| formula | symmetry | case | functional | remark | result | experiment |
|---|---|---|---|---|---|---|
| GaPSe<sub>3</sub> | R-3, #148 | - | DFT (LDA) | - | B<sub>0</sub> 28 GPa | - |
| NiGa2S4 | C2/m | - | rev-vdW-DF2 | - | magnetic moment 0.00 μB/atom | - |
| K<sub>3</sub>Au<sub>3</sub>Sb<sub>2</sub> | R-3m, #166 | +1.5% [0001] uniaxial strain | HSE06@PBE | - | calculated energy gap 1.57 eV | - |
| copper(I) gallium oxide | R3m, #160 | uniaxial strain ∥ [1-100]: +1%, transverse dimensions constant | DFT-PBEsol | - | near-Fermi-level density of states (DOS, window half-width ≈ 0.2 eV) 0.358 states/eV per atom; avg. Fermi velocity v<sub>F</sub> 1.814 10⁵ m/s; strain energy 0.509 meV per atom; uniaxial stress (+ tensile, − compressive) 1.826 GPa | - |
| Co4VZrSi4 | C2/m | - | DFT-PBEsol | - | near-Fermi-level density of states (DOS, window half-width ≈ 0.2 eV) 0.593 states/eV per atom; spin polarization near E<sub>F</sub> 6.46 %; maximum atom-resolved spin moment 0.419 μ_B | - |
| manganese(II) metavanadate | C2/m, #12 | - | DFT (LDA) | - | maximum atom-resolved spin moment 3.903 μ_B | - |
| BiSbO4 | Cmmm | - | DFT-PBEsol | without LO-TO splitting | top zone-centre optical mode 688 cm⁻¹ | BiSbO4 (C2/c): highest zone-centre phonon 783 cm⁻¹ (powder, Raman) |
| PtAgCu<sub>2</sub> | P2/m, #10 | +2% equibiaxial strain in (001) | DFT-PBE | - | near-Fermi-level density of states (DOS, window half-width ≈ 0.2 eV) 0.326 states/eV per atom; avg. Fermi velocity v<sub>F</sub> 7.654 10⁵ m/s | - |
| MnRuPt<sub>2</sub>Ni<sub>4</sub> | Pmm2, #25 | - | TPSS | - | magnetic moment 1.09 μB/atom | - |
| CuAlSn | I4mm | - | AM05 | - | heat of formation 0.07 eV atom⁻¹ | - |
| NbMnCoAl | F-43m | - | DFT-PBEsol | - | heat of formation -0.36 eV atom⁻¹ | - |
| WMoS<sub>2</sub>Se<sub>2</sub> | P3m1, #156 | -1.2% equibiaxial strain in (0001) | PBE+D3(BJ) | - | cell volume per atom 18.2 Å³ per atom | - |
| VSnSe<sub>4</sub> | - | 2D sheet, uniaxially strained in-plane by +2%, normal to a shortest lattice vector, remaining dimensions unchanged | DFT-r2SCAN | - | near-Fermi-level density of states (DOS, window half-width ≈ 0.2 eV) 0.356 states/eV per atom | - |
| Sn2SSe | - | sheet | HSE03 | doubtful: the k-points may have missed a band edge, or a crossing of bands | calculated minimum vertical band gap 1.353 eV | - |
| HfZrTaS<sub>6</sub> | - | 2D sheet, biaxially strained in plane by +0.75% | DFT-PBE | - | work function φ 5.20 eV | - |
| α-gallium(III) arsenate | P3<sub>1</sub>21, #152 | +2% equibiaxial strain in (0001) | SevenNet-l3i5 (machine-learned potential) | - | strain energy 2.029 meV per atom; direction-averaged in-plane stress σ<sub>ip</sub> (positive for tension) 1.083 GPa | - |
| Cu<sub>3</sub>Sn | P6<sub>3</sub>/mmc, #194 | - | MACE-MPA-0 (machine-learned potential) | - | lowest optical-branch frequency at the BZ center (negative for an imaginary mode) 76.99 cm⁻¹ | - |
| 3R-WS2 | R3m | +2% biaxial strain in the (10-10) plane | PBE+D3(BJ) | - | calculated energy gap 1.00 eV | unstrained WS2 (3R, R3m): optical gap 2.07 eV |
| AuSn<sub>2</sub>Sb<sub>2</sub> | Aea2, #41 | +2% equibiaxial strain in (001) | optB88-vdW | doubtful | near-Fermi-level density of states (DOS, window half-width ≈ 0.2 eV) 0.484 states/eV per atom | - |
| HfNb<sub>2</sub>Si<sub>3</sub> | Cmmm, #65 | - | PET-OMAD-S (machine-learned potential) | - | lowest optical-branch frequency at the BZ center (negative for an imaginary mode) -51.59 cm⁻¹ | - |
| Co3PtSi4 | R3 | +3.38% shear strain between [11-20] and [0001] | DFT-PBEsol | - | near-Fermi-level density of states (DOS, window half-width ≈ 0.2 eV) 0.432 states/eV per atom; strain energy 3.401 meV per atom; shear stress component 2.745 GPa | - |
| NbWV<sub>2</sub>O<sub>8</sub> | P2/m, #10 | +1% [100] uniaxial strain | revPBE | - | near-Fermi-level density of states (DOS, window half-width ≈ 0.4 eV) 0.479 states/eV per atom; spin polarization near E<sub>F</sub> 73.90 %; maximum atom-resolved spin moment 1.666 μ_B | - |
| InGaAlSb<sub>3</sub> | Cc, #9 | - | PBE+D3(BJ) | doubtful: it includes the strain energy of another functional's geometry | energy relative to the Cm ordering with 71% unlike pairs -1.356 meV per atom | - |
| Co<sub>3</sub>NiSi<sub>8</sub> | Pm-3m, #221 | +1.6% [001] uniaxial strain | GFN1-xTB (tight binding) | - | cell volume per atom 13.9 Å³ per atom | - |